Simulation summary

* kyanite (Al2SiO5), +3% uniaxial strain along [001]: DFT-r2SCAN volume 9.3 Å³ per atom [lab value: unstrained Al2SiO5 (P-1): volume = 9.13 Å³/atom (diffraction)]
* Fe2PtPd9 in #123: MACE-MPA-0 (machine-learned potential) (remark: without LO-TO splitting) highest zone-center phonon frequency 207 cm⁻¹
* orthorhombic WP2, -1% biaxial strain in the (100) plane: CHGNet 0.3.0 (machine-learned potential) energy relative to the unstrained cell 1.417 meV/atom, mean in-plane stress, positive in tension -1.364 GPa
* TaMoSe4 in #187: PBE+D3(BJ) volume 20.5 Å³ per atom
* ScLuTa2O8 in P2: DFT-PBE volume 12.3 Å³ per atom
* YLaSiGeO7 in P1, +3.6% biaxial strain in the (010) plane, other dimensions held: MACE-MPA-0 (machine-learned potential) energy relative to the unstrained cell 27.14 meV/atom, mean in-plane stress, positive in tension 7.632 GPa
* FePt2Ni in #123: DFT-PBE density of states within about 0.2 eV of the Fermi level 0.781 states/eV per atom, mean Fermi velocity 3.674 10⁵ m/s, spin polarisation near the Fermi level -55.29 %, largest spin moment on one atom 3.254 μB
* SiC in #194: DFT-PBEsol density 3.984 g/cm³, mean distance to the nearest neighbour 2.029 Å, lattice constant a 2.854 Å, lattice constant c 4.738 Å, shortest distance from Si to another atom 2.029 Å [lab value: SiC (4H, P63mc): density = 3.16 g/cm³]
* α-Ti in #194: DFT-PBEsol volume 16.7 Å³ per atom [lab value: volume = 17.66 Å³/atom (diffraction)]
* SrCaScGeO6 in F-43m: DFT-PBE (remark: doubtful: it includes the strain energy of another functional's geometry) formation energy -2.53 eV per atom
* Li2CdSiSe4 in #82, +2.4% biaxial strain in the (001) plane, other dimensions held: DFT-PBEsol hole mass (harmonic mean over directions) 0.883 m_e, energy relative to the unstrained cell 5.833 meV/atom, mean in-plane stress, positive in tension 1.612 GPa
* MnFeCo6 in #123: PET-OMat-S (machine-learned potential) lowest optical phonon at the zone centre (negative if imaginary) 149.6 cm⁻¹
* Na2CO3 in #194: DFT-PBE volume 12.8 Å³ per atom [lab value: Na2CO3 (C2/m): volume = 11.39 Å³/atom (110 K, diffraction)]
* HfZrTi2Si4 in #47: PET-OMat-S (machine-learned potential) (remark: without LO-TO splitting) highest zone-center phonon frequency 361 cm⁻¹
* PdSeS in #29, +1.5% biaxial strain in the (001) plane, other dimensions held: rVV10 mean distance to the nearest neighbour 2.330 Å, shortest distance from Pd to its first shell of neighbours 2.394 Å, longest distance from Pd to its first shell of neighbours 2.516 Å
* GeZnO2 in #156: B3LYP calculated band gap 1.65 eV
* LaCeNiO4 in #107: DFT-PBE (remark: doubtful) net magnetic moment 0.00 μB per atom
* Sb2Te3, sheet: PBE+D3(BJ) lowest optical phonon at the zone centre (negative if imaginary) 48.28 cm⁻¹
* GaNbO4 in #119: DFT-PBEsol hole mass (harmonic mean over directions) 1.211 m_e, shear modulus (Hill average) 48.03 GPa, Young's modulus (Hill average) 132.3 GPa, elastic constant C11 326.6 GPa, elastic constant C12 136.1 GPa
* Ta3Mo2CrN6 in #12, -0.75% biaxial strain in the (001) plane: PET-OMat-S (machine-learned potential) energy relative to the unstrained cell 1.879 meV/atom, mean in-plane stress, positive in tension -3.988 GPa
* CrNbS4 in #65, no spin: DFT-PBE (remark: doubtful: it includes the strain energy of another functional's geometry) energy relative to the ferromagnetic start 592.4 meV per Cr atom
* HfSi in Cmmm: DFT-PBE (remark: without LO-TO splitting) highest zone-center phonon frequency 311 cm⁻¹
* monoclinic HfO2 in #14, -1.5% uniaxial strain along [100]: DFT-PBE mean transverse strain 0.386 %
* SnCSi in #156: DFT-PBEsol formation energy 0.99 eV per atom